{"compound": "Tl2Te", "space_group": "P-3m1", "experiment": "Tl2Te (C2/c): volume 32.68 Å³/atom (293 K, diffraction)", "method": "HSE", "cell volume per atom [Å³ per atom]": 37.7}
{"compound": "HgMg5S4Se2", "space_group": "P3m1", "system": "biaxial ε_∥ = -4.5%, (11-20) plane", "method": "MACE-MPA-0 (machine-learned potential)", "cell volume per atom [Å³ per atom]": 24.2}
{"compound": "Ga4CuIr3La2", "space_group": "P-4m2", "system": "biaxial ε_∥ = +2%, (110) plane", "method": "r²SCAN", "cell volume per atom [Å³ per atom]": 19.0}
{"compound": "PtCs2F6", "space_group": "Fm-3m", "method": "DFT-LDA", "cell volume per atom [Å³ per atom]": 17.8}
{"compound": "Sn3GaPt2Ca2", "space_group": "Cm", "method": "r²SCAN", "cell volume per atom [Å³ per atom]": 21.9}
{"compound": "YMn2Co2", "space_group": "I4/mmm", "system": "+0.5% biaxial strain in the (110) plane", "method": "GGA-PBEsol", "remark": "doubtful", "cell volume per atom [Å³ per atom]": 14.6}
{"compound": "TbCs3F6", "space_group": "Fm-3m", "experiment": "volume 23.53 Å³/atom (diffraction)", "method": "PET-OMat-S (machine-learned potential)", "cell volume per atom [Å³ per atom]": 25.7}
{"compound": "Sb4N6S", "space_group": "Pnnm", "method": "SevenNet-0 (machine-learned potential)", "cell volume per atom [Å³ per atom]": 21.5}
{"compound": "InHfTe2", "space_group": "R-3m", "method": "mBEEF", "cell volume per atom [Å³ per atom]": 33.1}
{"compound": "FeCo", "space_group": "R-3m", "experiment": "FeCo (Pm-3m): volume 11.66 Å³/atom (diffraction)", "method": "EAM (force field)", "cell volume per atom [Å³ per atom]": 11.3}
{"compound": "SnCdCu2Se3Te", "space_group": "Cm", "method": "r²SCAN", "cell volume per atom [Å³ per atom]": 25.9}
{"compound": "MgBeGe2P4", "space_group": "I-4", "method": "GGA-PBEsol", "cell volume per atom [Å³ per atom]": 19.6}